DFT results

Q: What does PBE give for MoSb (space group P-6m2)?
A: The Debye temperature from elastic constants is 348.2 K.

Q: What does PET-MAD-S 1.6+D3(BJ) (machine-learned potential) give for tetragonal SrPbF4 (space group P4/nmm) (remark: without LO-TO splitting)?
A: The highest optical phonon frequency at Γ is 450 cm-1.

Q: What does PW91+SOC give for a sheet of Zn2PCl (remark: doubtful)?
A: The ionisation energy is 4.1 eV.

Task: estimate the PBE+D3(BJ) result for rhombohedral LaZrBr2 (space group R3m) ((0001) plane strained biaxially by -0.5%).
Answer: lattice constant a 3.670 Å, unit cell dimension c 29.44 Å, ρ_calc 5.657 g/cm3, nearest-neighbor distance averaged over all atoms 2.910 Å, shortest Zr–neighbor distance in the first coordination shell 2.781 Å and distance from Zr to its farthest first-shell neighbor 2.781 Å

Q: What does PBEsol give for orthorhombic SbTaO4 (space group Cmmm) (remark: doubtful)?
A: The direction-averaged optical dielectric constant is 9.301.

Q: What does PET-OMat-S (machine-learned potential) give for rhombohedral Sc3GaN4 (space group R-3m)?
A: The average volume per atom is 11 Å3/atom.

Task: estimate the LDA result for trigonal VHfTaSe6 (space group P3m1) ((0001) plane strained biaxially by +3%).
Answer: theoretical band gap 0.0 eV

In experiments on KBr (Fm-3m), the electron mass is 0.7 m_e (polaron mass, low temperature, cyclotron resonance).
Q: What does GLLB-SC give for rock-salt KBr (space group Fm-3m)?
A: The effective mass of electrons is 0.44 m0.

When Fe (α, Im-3m) is measured, the Young's modulus is 210 GPa (293 K). When Fe (α, bcc, Im-3m) is measured, the shear modulus is 84 GPa.
Task: estimate the PBE result for hcp Fe.
Answer: density of states within about 0.2 eV of the Fermi energy 1.268 states/eV per atom, mean magnitude of the group velocity on the Fermi surface 3.584 10⁵ m/s, GH 186.6 GPa, E_Hill 462.5 GPa, elastic modulus C11 548.5 GPa and elastic modulus C12 177.7 GPa

Q: What does PBEsol give for trigonal GaAl2N3 (space group P3m1)?
A: The average volume per atom is 11 Å3/atom.

Task: estimate the PBEsol result for trigonal Mg2HgZn3S6 (space group P3m1).
Answer: ΔEf -0.9 eV/atom

Q: What does SCAN give for orthorhombic BiSbSe3 (space group Pmc2_1) (remark: doubtful)?
A: The harmonic mean of the directional hole effective masses is 0.383 m0.

Q: What does r2SCAN give for monoclinic Al6S7 (space group P2_1/m) (remark: doubtful: it includes the strain energy of another functional's geometry)?
A: The ΔEf is -1.0 eV/atom.

Q: What does PBE give for BiNiO3 (space group R3c)?
A: The lattice constant a is 5.507 Å, the unit cell dimension c is 13.41 Å, the ρ_calc is 8.930 g/cm3 and the nearest-neighbor distance averaged over all atoms is 2.048 Å.

Experiment gives SiC (P63mc) a volume of 10.36 Å³/atom (6-layer polytype, diffraction).
Q: What does PBE give for 6H-SiC (initial space group P63mc, form 2)?
A: The average volume per atom is 11 Å3/atom.

When unstrained Ba2YNbO6 (Fm-3m) is measured, the highest zone-centre phonon is 806 cm⁻¹ (powder, Raman).
Q: What does PBEsol give for cubic double perovskite Ba2YNbO6 (+1.8% shear deformation between [110] and [001]) (remark: without LO-TO splitting)?
A: The highest optical phonon frequency at Γ is 805 cm-1.

Q: What does SevenNet-l3i5 (machine-learned potential) give for monoclinic Li2NiAlO4 (space group C2/m) (+1.5% equibiaxial strain in (001), other strain components zero)?
A: The strain energy Es is 3.110 meV/atom and the mean in-plane stress σ∥ (positive = tensile) is 3.844 GPa.

Q: What does PBE give for rhombohedral Fe4Co (space group R-3m)?
A: The lattice constant a is 4.027 Å, the unit cell dimension c is 12.34 Å, the ρ_calc is 8.115 g/cm3 and the nearest-neighbor distance averaged over all atoms is 2.454 Å.

Task: estimate the MACE-MPA-0 (machine-learned potential) result for monoclinic Pd2GeSi (space group P2_1/m).
Answer: average volume per atom 16 Å3/atom

Task: estimate the MACE-MPA-0 (machine-learned potential) result for cubic V6OsGe (space group Pm-3) (uniaxially strained by +3% along [110]).
Answer: strain energy Es 8.300 meV/atom and σ (uniaxial, tension positive) 6.692 GPa

Task: estimate the MS2 result for δ-TiN.
Answer: mean magnitude of the group velocity on the Fermi surface 7.363 10⁵ m/s

Task: estimate the LDA result for wurtzite InSb (space group P63mc) (started as Cmc21) (remark: doubtful: it includes the strain energy of another functional's geometry).
Answer: energy relative to the rock-salt phase -77.72 meV/atom

Q: What does PBEsol give for Mg4Zn4S5Se3 (space group R3m) (-2% biaxial strain in the (0001) plane)?
A: The harmonic mean of the directional hole effective masses is 0.457 m0, the strain energy Es is 6.674 meV/atom and the mean in-plane stress σ∥ (positive = tensile) is -2.405 GPa.

Q: What does PBE+D3(BJ) give for monoclinic TaMoAs2I2 (space group Cm) (uniaxially strained by +2% along [010])?
A: The theoretical band gap is 0.0 eV.

Task: estimate the optB88-vdW result for a sheet of PdPtSe2S2.
Answer: ionisation energy 5.4 eV

Task: estimate the PBE result for InGa3AlAs5 (space group R3m).
Answer: lattice constant a 4.124 Å, unit cell dimension c 50.62 Å, ρ_calc 4.847 g/cm3 and nearest-neighbor distance averaged over all atoms 2.501 Å

Task: estimate the PBE result for trigonal MgGeNAs (space group P3m1).
Answer: harmonic mean of the directional hole effective masses 0.176 m0

As measured, Fe2AlB2 (Cmmm) has a net moment of 0.48 μB/atom (at 2 K, by magnetometry, on a single crystal).
Q: What does PBE give for Fe2AlB2 MAB phase?
A: The magnetization M is 0.5 Bohr magnetons per atom.

Q: What does optB86b-vdW give for tetragonal BaTiO3 (space group P4mm) (uniaxially strained by -1% along [100]) (remark: doubtful)?
A: The harmonic mean of the directional hole effective masses is 1.240 m0.

Task: estimate the rev-vdW-DF2 result for Zr2TiMoS8 (space group P2/m).
Answer: lattice constant a 6.019 Å, lattice parameter b 3.465 Å, unit cell dimension c 11.50 Å, ρ_calc 4.035 g/cm3, nearest-neighbor distance averaged over all atoms 2.463 Å and conventional unit-cell parameter β 90.17 degrees

Task: estimate the PBEsol result for Ge3Si3C (space group Cm) (+1% uniaxial strain along [001]).
Answer: lattice constant a 12.30 Å, lattice parameter b 3.670 Å, unit cell dimension c 11.29 Å, ρ_calc 4.116 g/cm3, nearest-neighbor distance averaged over all atoms 2.142 Å and shortest Si–neighbor distance in the first coordination shell 1.920 Å

Q: What does LDA give for tetragonal LaYSc2O6 (space group P4/mmm) (remark: doubtful: it includes the strain energy of another functional's geometry)?
A: The ΔEf is -3.6 eV/atom.